formula & space group & system & measured & functional & average volume per atom [Å^3/atom] \\
\hline
KNi$_{2}$S$_{2}$ (potassium nickel sulfide) & #164 & - & KNi2S2 (I4/mmm): volume 18.44 Å³/atom (diffraction) & DFT-r2SCAN & 18 \\
Mg$_{3}$CdTe$_{4}$ (magnesium cadmium telluride) & #215 & - & - & r2SCAN+rVV10 & 34 \\
Ti16MnC8As7 & P-6m2 & - & - & DFT-PBEsol & 13 \\
ZrGe (zirconium monogermanide) & #63 & no spin & - & DFT-r2SCAN & 19 \\
Tb$_{5}$NiS$_{4}$ (terbium nickel sulfide) & #12 & - & - & DFT-r2SCAN & 22 \\
zinc-blende cadmium(II) selenide & #216 & - & CdSe (P63mc): volume 28.05 Å³/atom (diffraction) & DFT-PBEsol & 28 \\
intermetallic LaRhHg$_{2}$ & #63 & - & - & DFT-r2SCAN & 23 \\
intermetallic Y$_{2}$Co$_{2}$Al & #71 & - & - & vdW-DF-cx & 18 \\
Cs$_{16}$Hg$_{7}$ZnI$_{8}$Br$_{24}$ & #8 & - & - & HSEsol & 42 \\
BiAsO$_{4}$ (bismuth orthoarsenate) & #14 & - & volume 13.35 Å³/atom (diffraction) & DFT-r2SCAN & 13 \\
Mg$_{7}$CdZn$_{4}$O$_{12}$ (magnesium cadmium zinc oxide) & #156 & - & - & r2SCANh & 10 \\
Sc15In32GaO72 & P3 & - & - & DFT-r2SCAN & 12 \\